PBEsol run on SnBiSbTe4, sheet finished: m_h* (harmonic average over directions) = 0.444 m_e
SevenNet-0 (machine-learned potential) run on Al3Sb2As (space group P3m1, No. 156) (remark: without LO-TO splitting) finished: highest phonon wavenumber at q = 0 (without LO–TO splitting) = 311 cm^-1
PBEsol run on Ti2WPdSi4 (space group Pm, No. 6) finished: D_calc = 7.194 g cm⁻³, mean nearest-neighbour distance = 2.430 angstrom, length of lattice vector a = 4.828 angstrom, b lattice parameter = 3.617 angstrom, length of lattice vector c = 6.586 angstrom, β (conventional cell) = 90.94 °
vdW-DF run on BaPdNiAs2 (space group I-4m2), -0.5% biaxial strain in the (110) plane finished: atomic volume = 22.9 Å^3/atom
PBE run on Na2VF6 (space group P-31m, No. 162) finished: total magnetic moment per atom = 0.11 μB/atom
optB88-vdW run on ordered W0.5Mo0.5N (space group P3m1, No. 156), ordered P3m1 structure with 12% unlike-atom pairs (remark: doubtful: it includes the strain energy of another functional's geometry) finished: total energy with respect to the P3m1 configuration with 6% unlike-atom pairs = 17.40 meV per atom
PBE run on In2PAs (space group Cm) finished: E_form = -0.23 eV/atom
r2SCAN+rVV10 run on ferrous chloride (FeCl2) (space group R-3m, No. 166) finished: atomic volume = 20.6 Å^3/atom [measured: volume 21.91 Å³/atom (diffraction)]
GFN1-xTB (tight binding) run on TiSi3C4 (space group P3m1, No. 156) finished: C13 = 100.1 GPa, C33 = 326.8 GPa, C44 = 60.39 GPa, Poisson's ratio ν_H in the Hill approximation = 0.296, polycrystalline longitudinal sound velocity = 9.646 km s⁻¹, polycrystalline shear wave velocity = 5.190 km s⁻¹
MS2 run on HfZr2O6 (space group Immm, No. 71), at a pressure of 4.5 GPa finished: calculated E_g^dir = 3.986 eV
MEAM (force field) run on hcp Co (space group P63/mmc), -3% biaxial strain in the (0001) plane finished: strain energy = 25.69 meV per atom, mean in-plane stress σ_∥ (positive = tensile) = -13.21 GPa
LDA run on PdAu4Cu3Sn4 (space group C2/m, No. 12), uniaxial strain ∥ [010]: +1.6% finished: density of states within about 0.4 eV of the Fermi energy = 0.317 states/eV per atom, strain energy = 1.744 meV per atom, uniaxial stress (tension positive) = 1.866 GPa
PBEsol run on lithium niobate (LiNbO3) (space group R-3, No. 148), ordered R3 structure with 57% unlike-atom pairs finished: D_calc = 3.388 g cm⁻³, mean nearest-neighbour distance = 1.855 angstrom, length of lattice vector a = 5.345 angstrom, length of lattice vector c = 35.15 angstrom [measured: LiNbO3 (trigonal 3m, R3c): density 4.64 g/cm³ (single crystal)]
PBEsol run on FeCoPdNi (space group P4mm, No. 99) (remark: doubtful) finished: average v_F = 2.477 10⁵ m/s
PBE+D3(BJ) run on niobium oxide diiodide (NbOI2) (space group C2, No. 5), uniaxial strain ∥ [001]: -2% finished: atomic volume = 26.4 Å^3/atom
LDA run on Zr3Ge3N8 (space group R-3m, No. 166) finished: calculated band gap = 1.09 eV
r2SCAN+rVV10 run on hexagonal GST-147, +2.4% biaxial strain parallel to (0001), zero out-of-plane strain finished: strain energy = 10.84 meV per atom, mean in-plane stress σ_∥ (positive = tensile) = 2.184 GPa
LDA run on SiTiN2F2 (space group Cmmm, No. 65), lattice parameters set to SiGeN2F2 values finished: calculated band gap = 0.00 eV
PET-MAD-S 1.6 (machine-learned potential) run on W3CrO12 (space group Cm, No. 8), at a pressure of 5 GPa finished: atomic volume = 13.1 Å^3/atom
HSE06@PBE run on CuAu-I Al0.5In0.5As, +2.4% biaxial strain parallel to (001), zero out-of-plane strain finished: calculated E_g^dir = 1.091 eV
PBE run on tetragonal SRO (space group I4/mcm, No. 140), uniaxial strain ∥ [110]: +1% finished: strain averaged over the two transverse directions = -0.246 %
GFN1-xTB (tight binding) run on wurtzite beryllium telluride finished: C44 = 49.71 GPa
PBEsol run on ScAgSn2O6 (space group I-42m, No. 121) finished: atomic volume = 12.1 Å^3/atom
MACE-MPA-0 (machine-learned potential) run on Cu2InSb (space group Pmma, No. 51) finished: minimum optical phonon frequency ω_min at the Γ point (imaginary modes negative) = 31.91 cm^-1